* monoclinic AlGaS₃ (space group C2/m): PET-MAD-S 1.6 (machine-learned potential) volume 19.0 A^3/atom
* monoclinic hafnium titanate (space group C2/m): HSEsol calculated bandgap 4.31 eV [experiment: HfTiO4 (orthorhombic, Pbcn): optical gap = 3.42 eV (film, as deposited, indirect allowed transition, XPS Hf:Ti 0.48:0.52, optical absorption)]
* Si2Bi2O (space group I4/mmm), at 1 GPa: PET-MAD-S 1.6 (machine-learned potential) volume 29.9 A^3/atom
* monoclinic Cd₄P₆ICl (space group C2), (010) plane strained biaxially by +0.8%: DFT (r2SCAN) CBM effective mass 0.33 m0
* Ba2ZrTiO6 (space group P4/mmm), +2% uniaxial strain along [110]: DFT (LDA) calculated direct gap E_g,dir 1.878 eV
* trigonal InGaCu₂O₄ (space group P3̄m1): SevenNet-0 (machine-learned potential) (remark: without LO-TO splitting) highest Γ-point phonon frequency 719 cm⁻¹
* orthorhombic SnZnO₂ (space group Imma), at a pressure of 6 GPa: SevenNet-l3i5 (machine-learned potential) volume 15.4 A^3/atom
* tetragonal SrCaGe₂O₆ (space group P4/mmm): rigid-ion Morse (force field) volume 10.9 A^3/atom
* trigonal GaInN₂ (space group P3m1), P3m1 ordered phase, 12% dissimilar pairs: BLYP (remark: doubtful: it includes the strain energy of another functional's geometry) formation energy -0.13 eV atom⁻¹
* monoclinic Sn₄S₃Se₅ (space group Cm), (100) plane strained biaxially by +1%: PBE+D3(BJ) calculated direct gap E_g,dir 0.626 eV
* monoclinic Al₄As₃Sb (space group Cm), (010) plane strained biaxially by -0.5%: DFT-PBEsol calculated direct gap E_g,dir 0.975 eV
* tetragonal CuCoTi₂ (space group P4/mmm), [100] axis strained uniaxially by -2%: DFT-PBE density of states within about 0.2 eV of the Fermi energy 1.149 states/eV per atom, average Fermi velocity 2.830 10⁵ m/s
* trigonal AlInN₂ (space group P3m1), uniaxial ε_[0001] = +2%, ε_⊥ = 0: HSE06@PBE calculated bandgap 1.72 eV [experiment: Al0.5In0.5N (alloy, wurtzite, P63mc): optical gap = 2.56 eV (film, sputtered on sapphire, degenerate n-type 10^20-10^21 cm-3, Burstein-Moss shifted)]
* MgZnSe2 (space group P-4m2), +0.5% biaxial strain in the (100) plane: DFT-PBE CBM effective mass 0.14 m0
* Pb4S2SeTe (space group Pmm2): rev-vdW-DF2 (remark: doubtful: the gap is so narrow that the bands may be inverted) CBM effective mass 0.19 m0
* tetragonal Ga₂FeCr (space group P4/mmm), uniaxial ε_[110] = +2.4%, ε_⊥ = 0: DFT-PBE density of states within about 0.4 eV of the Fermi energy 0.741 states/eV per atom, maximum atom-resolved spin moment 2.806 μ_B, E(ε) − E(0) 4.860 meV per atom, uniaxial tensile stress (negative in compression) 4.973 GPa
* NbWCN (space group P3m1): DFT-PBE density of states within about 0.2 eV of the Fermi energy 0.258 states/eV per atom, average Fermi velocity 3.819 10⁵ m/s, polarization-averaged intraband plasma energy 3.672 eV, Drude ħω_p (ab-plane component) 3.820 eV, c-axis Drude plasma frequency 3.357 eV, direction-averaged ρλ 21.29 10⁻¹⁶ Ω m²
* TaSiC2 (space group P3m1): PET-OMAD-S (machine-learned potential) volume 12.2 A^3/atom
* orthorhombic Ag₅PS₄ (space group Cmc2₁): MACE-MPA-0 (machine-learned potential) formation energy -0.07 eV atom⁻¹
* trigonal Mg₂Cl₃Br (space group P3m1): PBE+D4 hole effective mass (harmonic mean over directions) 0.871 m0
* KCdSb (space group P4/nmm), -0.75% uniaxial strain along [110]: AM05 E(ε) − E(0) 0.233 meV per atom, uniaxial tensile stress (negative in compression) -0.261 GPa
* orthorhombic FeCo (space group Imma), (001) plane strained biaxially by +0.8%: MACE-MPA-0 (machine-learned potential) E(ε) − E(0) 1.810 meV per atom, mean biaxial stress (tension positive) 3.055 GPa
* BiRuSc2O6 (space group R3), on the lattice of BiRuFe2O6: AM05 density of states within about 0.2 eV of the Fermi energy 0.412 states/eV per atom, spin polarization near the Fermi level -85.03 %, maximum atom-resolved spin moment 0.734 μ_B
* tetragonal SnHfO₄ (space group P4/mmm): HSE03 calculated direct gap E_g,dir 2.127 eV
* trigonal B₃PAsSb (space group P3m1): DFT (LDA) volume 14.0 A^3/atom
* tetragonal Mg₃F₂Br₄ (space group I4/mmm), +2.4% biaxial strain in (001), no Poisson relaxation: RPBE calculated bandgap 3.27 eV
* orthorhombic calcium carbonate (space group Pnma), +2% biaxial strain in (010), no Poisson relaxation: PBE+D3(BJ) CBM effective mass 1.43 m0
* LaTiO3 (space group P-3m1), at 10 GPa: DFT-PBE volume 12.4 A^3/atom [experiment: LaTiO3 (Pm-3m) at ambient pressure: volume = 12.05 Å³/atom (diffraction)]
* rock-salt TiC (space group Fm-3m): DFT (r2SCAN) (remark: doubtful) C11 530.8 GPa, isotropic Poisson ratio (VRH) 0.203, isotropic aggregate V_P 10.32 km s⁻¹ [experiment: C11 = 500 GPa (NaCl structure), Poisson's ratio = 0.19 (bulk value), longitudinal speed of sound = 10.12 km/s (ceramic, ultrasonic pulse-echo)]
* Cr3Fe3Ge2 (space group Amm2), +3% shear strain between [100] and [010]: DFT-PBEsol total magnetic moment per atom 0.77 Bohr magnetons per atom
* orthorhombic PtRb₂S₂ (space group Immm), [100] axis strained uniaxially by -3.6%: DFT-PBEsol CBM effective mass 0.66 m0
* monoclinic PtTaSe₄ (space group C2/m): PBE+D3(BJ) d_min(Ta–first shell) 2.574 Å, longest Ta bond length in the first coordination shell 2.600 Å